{"formula": "B₂Fe₂NiPt", "sg": "Fmm2", "xc": "r2SCAN+rVV10", "remark": "doubtful: it includes the strain energy of another functional's geometry", "E_f [eV atom⁻¹]": -0.2}
{"formula": "fluorite-type LaH2", "sg": "Fm-3m", "xc": "PBEsol", "lowest optical-branch frequency at the BZ center (negative for an imaginary mode) [cm-1]": 837.8}
{"formula": "10H-SiC", "sg": "P3m1", "case": "+3.6% biaxial strain in the (0001) plane", "xc": "PBEsol", "volume [Å³/atom]": 11, "observed": "unstrained SiC (P3m1): volume 10.34 Å³/atom (diffraction)"}
{"formula": "MgZnO2", "sg": "Cm", "case": "-1.5% biaxial strain in the (001) plane", "xc": "PBEsol", "computed energy band gap [eV]": 1.9, "observed": "MgZnO2 (alloy, P63mc): band gap 4.5 eV (film)"}
{"formula": "HgZn2PSb", "sg": "P4mm", "xc": "PBE+D3(BJ)", "volume [Å³/atom]": 23}
{"formula": "GaB2N3", "sg": "C2/m", "xc": "LDA", "volume [Å³/atom]": 10}
{"formula": "wurtzite magnesium telluride", "case": "initial structure: wurtzite", "xc": "PBE", "static dielectric constant ε_0": 8, "observed": "static permittivity 6.1 (β, wurtzite)"}
{"formula": "elemental silicon", "xc": "LDA", "volume [Å³/atom]": 20, "observed": "volume 20.02 Å³/atom (300 K, diffraction)"}
{"formula": "InPbTe", "sg": "R-3m", "xc": "r2SCAN+rVV10", "density of states within about 0.2 eV of the Fermi energy [states/eV per atom]": 0.187}
{"formula": "zincblende boron monophosphide", "case": "biaxial ε_∥ = -2.4%, (110) plane", "xc": "PBEsol", "computed lowest direct bandgap [eV]": 3.100, "observed": "BP (F-43m): smallest direct gap 4.25 eV (film, photo- and electroreflectance)"}
{"formula": "WTiV2O8", "sg": "C2/m", "case": "+3% uniaxial strain along [100]", "xc": "PBE", "magnetic moment per atom [μB/atom]": 0.3}
{"formula": "CdO₃Zn₂", "sg": "I-4m2", "case": "biaxial ε_∥ = -0.75%, (001) plane", "xc": "LDA", "volume [Å³/atom]": 12}
{"formula": "In₂CH₂", "sg": "I-4m2", "xc": "PET-OMAD-S (machine-learned potential)", "volume [Å³/atom]": 18}
{"formula": "SnO", "case": "sheet", "xc": "r2SCAN", "lowest optical-branch frequency at the BZ center (negative for an imaginary mode) [cm-1]": 112.8}
{"formula": "Ba₄O₁₅PbZr₅", "sg": "P4/mmm", "xc": "r2SCAN", "E_f [eV atom⁻¹]": -3.5}
{"formula": "PbZrS3", "sg": "Pnma", "xc": "PBE", "volume [Å³/atom]": 25, "observed": "volume 23.63 Å³/atom (diffraction)"}
{"formula": "C₃Ta₂Zr", "sg": "C2/m", "case": "C2/m site ordering", "xc": "PBE", "density of states within about 0.4 eV of the Fermi energy [states/eV per atom]": 0.289, "total energy with respect to the Immm-ordered phase [meV/atom]": -9.711}
{"formula": "wurtzite boron nitride", "case": "biaxial ε_∥ = -1.6%, (11-20) plane", "xc": "GW (G0W0 from PBE)", "computed energy band gap [eV]": 6.7, "observed": "unstrained BN (h-BN, P63/mmc): band gap 6.1 eV"}
{"formula": "Ca₂ClF₃", "sg": "R3m", "case": "external pressure of 2 GPa", "xc": "MACE-MPA-0 (machine-learned potential)", "volume [Å³/atom]": 17}
{"formula": "wurtzite InN", "sg": "P63mc", "xc": "GFN1-xTB (tight binding)", "elastic constant C44 [GPa]": 22.87, "Poisson's ratio (Hill)": 0.335, "calculated Vickers hardness (empirical relation) [GPa]": 4.313, "longitudinal acoustic velocity (polycrystalline average) [km/s]": 4.325, "polycrystalline shear wave velocity [km/s]": 2.156, "elastic-constant Debye temperature T_D [K]": 277.9, "observed": "Vickers hardness 11.2 GPa, Debye temperature 660 K (calorimetric, fit over narrow temperature range, heat capacity Debye fit); InN (P63mc): C44 55 GPa (film, grazing-incidence inelastic x-ray scattering)"}
{"formula": "zirconium(IV) oxide", "sg": "Pca2₁", "case": "ε_[001] = -0.8%, uniaxial", "xc": "r2SCAN0", "computed lowest direct bandgap [eV]": 6.789, "observed": "unstrained ZrO2 (monoclinic, P21/c): smallest direct gap 5.3 eV (electron energy loss spectroscopy)"}
{"formula": "Ge₅Ni₈Si₃", "sg": "Pm", "xc": "SevenNet-0 (machine-learned potential)", "volume [Å³/atom]": 13}
{"formula": "zincblende zinc monosulfide", "case": "biaxial ε_∥ = -1%, (001) plane", "xc": "PBE", "volume [Å³/atom]": 21, "observed": "unstrained ZnS (F-43m): volume 20.51 Å³/atom (diffraction)"}
{"formula": "IrLiO₆Sr₃", "sg": "R-3c", "xc": "PBEsol", "unit-cell edge length a [angstrom]": 9.586, "c-axis lattice parameter [angstrom]": 11.09, "theoretical density [g/cc]": 6.300, "mean distance to the closest neighbouring atom [angstrom]": 2.135, "minimum first-shell distance around Li [angstrom]": 2.246, "longest Li bond length in the first coordination shell [angstrom]": 2.246}
{"formula": "AgAlO₆Zr₂", "sg": "P4/mmm", "xc": "MACE-MPA-0 (machine-learned potential)", "remark": "without LO-TO splitting", "maximum zone-center phonon frequency (no LO-TO splitting) [cm-1]": 779}
{"formula": "hcp Mg", "sg": "P63/mmc", "xc": "PBEsol", "elastic constant C13 [GPa]": 21.65, "elastic constant C33 [GPa]": 69.35, "elastic constant C44 [GPa]": 19.07, "directionally averaged bare plasma frequency [eV]": 7.723, "intraband plasma frequency ω_p (E ∥ ab) [eV]": 7.531, "ω_p ∥ c [eV]": 8.093, "observed": "C13 21.6 GPa (at room temperature, on a single crystal), C33 61.7 GPa (single crystal, 298 K, adiabatic, ultrasonic pulse), C44 16.3 GPa (at room temperature, on a single crystal)"}
{"formula": "tellurium", "sg": "Pm-3m", "case": "biaxial ε_∥ = -0.75%, (110) plane", "xc": "PBE", "density of states within about 0.2 eV of the Fermi energy [states/eV per atom]": 0.582, "energy relative to the unstrained structure [meV/atom]": 0.931, "average of the two in-plane principal stresses (tension taken as positive) [GPa]": -0.533}
{"formula": "Al₄Ru₃", "sg": "Cm", "xc": "MACE-MPA-0 (machine-learned potential)", "E_f [eV atom⁻¹]": -0.4}
{"formula": "Cr₂Hf₄K₂O₁₃", "sg": "C2/m", "xc": "r2SCAN", "magnetic moment per atom [μB/atom]": 0.2}
{"formula": "Al₈As₃P₂Sb₃", "sg": "P3m1", "xc": "LDA", "volume [Å³/atom]": 24}
{"formula": "Al₂GaO₆Y", "sg": "R32", "xc": "PBE", "E_f [eV atom⁻¹]": -2.8}
{"formula": "hcp rhenium", "sg": "P6₃/mmc", "case": "biaxial ε_∥ = +3%, (11-20) plane", "xc": "PBE", "unit-cell edge length a [angstrom]": 2.823, "c-axis lattice parameter [angstrom]": 4.616, "theoretical density [g/cc]": 19.93, "mean distance to the closest neighbouring atom [angstrom]": 2.715, "minimum first-shell distance around Re [angstrom]": 2.715, "longest Re bond length in the first coordination shell [angstrom]": 2.827, "observed": "unstrained Re (P63/mmc): a = 2.761, c = 4.457 Å (single crystal, 293 K, X-ray diffraction); unstrained Re (hcp, P63/mmc): density 21 g/cm³ (293 K)"}